DFT results

## ordered Sc0.5Al0.5N in R-3m, no. 166
r2SCAN+D3(BJ) results
energy per atom referenced to the Cm atomic arrangement: -30.84 meV atom⁻¹

## hexagonal close-packed Y, at 8 GPa
r2SCAN meta-GGA results
volume: 28.6 Å³ per atom
experimental value: Y (P63/mmc) at ambient pressure: volume 33.79 Å³/atom (diffraction)

## L12 MgAg3
r2SCAN meta-GGA results
density: 8.267 g cm⁻³
avg. NN distance rNN: 2.913 angstrom
unit-cell edge length a: 4.119 angstrom
avg. NN distance at the Ag site (12 neighbors): 2.913 angstrom
experimental value: a = 4.109 Å (diffraction)

## gamma-GaSe, +1% biaxial strain in the (0001) plane
optB88-vdW results
remark: doubtful: the gap is so narrow that the bands may be inverted
effective mass of electrons: 0.07 m_0
experimental value: unstrained GaSe (phase not stated): electron mass 1.6 m_e (along c, indirect-gap conduction band minimum)

## Na2La2Si3O10 in I4/mmm, no. 139, -0.8% biaxial strain in the (001) plane
PET-OMAD-S (machine-learned potential) results
strain-induced change in total energy: 2.112 meV atom⁻¹
average of the two in-plane principal stresses (tension taken as positive): -2.943 GPa

## Gd-Au-Al compound GdAuAl in Pnma, no. 62
PBE+U results
magnetic moment per atom: 2.44 μB/atom

## mercury zinc tin oxide HgZnSn2O6 in R3, no. 146, +1.2% biaxial strain in the (0001) plane
optB88-vdW results
volume: 13.1 Å³ per atom

## Fe7CoPdNi5 in P4mm, -1% biaxial strain in the (001) plane
MACE-MPA-0 (machine-learned potential) results
strain-induced change in total energy: 1.602 meV atom⁻¹
average of the two in-plane principal stresses (tension taken as positive): -2.260 GPa

## La-Sc-In compound La2ScIn9 in P-3m1, no. 164, +2% biaxial strain in the (0001) plane
SevenNet-l3i5 (machine-learned potential) results
strain-induced change in total energy: 4.015 meV atom⁻¹
average of the two in-plane principal stresses (tension taken as positive): 1.205 GPa

## Li3SbNi2O6 in C2/c
HSEsol results
maximum local spin moment: 1.675 μ_B
experimental value: Li3SbNi2O6 (C2/m): ordered moment 1.62 μB (for Ni, at a low temperature, by neutron diffraction, on a powder)

## Hf2SiN4 in Fd-3m
MACE-MPA-0 (machine-learned potential) results
Hill shear modulus: 149.2 GPa
E_Hill: 375.5 GPa
elastic tensor component C11: 439.9 GPa
elastic tensor component C12: 168.1 GPa
elastic tensor component C44: 158.9 GPa
ν_VRH: 0.258

## ordered Hf0.5Ti0.5O2 in P-4m2, no. 115
MACE-MPA-0 (machine-learned potential) results
volume: 10.7 Å³ per atom